1. ZnRhF6 (R-3): PBEsol volume 12.3 Å³/atom
2. GaScAl2N4 (Cm): r2SCAN volume 9.4 Å³/atom
3. Sc6GaN7 (R-3): r2SCAN volume 11.1 Å³/atom
4. chalcopyrite CuBSe2, +0.5% (001) biaxial strain: PET-MAD-S 1.6 (machine-learned potential) volume 17.0 Å³/atom
5. IrPd3Al4 (P4/mmm): PBEsol volume 13.9 Å³/atom
6. InAl2P2Sb (P3m1): PBEsol volume 24.5 Å³/atom
7. Mg3CaO4 (Cmmm): r2SCAN volume 10.5 Å³/atom
8. MgCd2HgTe4 (Pm), under 2 GPa: BEEF-vdW volume 34.9 Å³/atom
9. SrRu2O6 (P-31m): r2SCAN volume 13.6 Å³/atom
10. 1T-HfSe2 (P-3m1): PET-OMAD-S+D3(BJ) (machine-learned potential) volume 22.5 Å³/atom
11. GeSiO3 (R-3): PET-OMat-S (machine-learned potential) volume 13.9 Å³/atom
12. BaRaPdO3 (C2/c): HSE06 volume 18.0 Å³/atom
13. NaBaLaBr6 (P3): r2SCAN volume 30.9 Å³/atom
14. Cs2AlCl5 (I4mm): r2SCAN+D4 volume 33.7 Å³/atom
15. Sn6SiO8 (F-43m), under 7.5 GPa: r2SCAN volume 16.3 Å³/atom; vs observed: Sn6SiO8 (P63mc) at ambient pressure: volume 18.77 Å³/atom (diffraction)
16. Ti4N3 (Cmmm), -2.25% uniaxial strain parallel to [010]: PBEsol volume 10.4 Å³/atom
17. Hg5S2Se3 (Imm2): r2SCAN volume 28.1 Å³/atom
18. SnSe2 (I4/mcm): HSE06 volume 25.7 Å³/atom; vs observed: SnSe2 (P-3m1): volume 25.73 Å³/atom (diffraction)
19. In2GaSb3 (P3m1): r2SCAN volume 33.1 Å³/atom
20. Ba2AlTaO6 (Fm-3m), under 5 GPa: vdW-DF-cx volume 12.3 Å³/atom
21. YZr3Al8 (R3m): SOGGA volume 17.9 Å³/atom
22. InAl4Sb5 (I-4): r2SCAN volume 30.5 Å³/atom
23. CdRhF6 (R-3): PBEsol volume 13.8 Å³/atom
24. InAl2N3 (P-3m1): r2SCAN volume 9.7 Å³/atom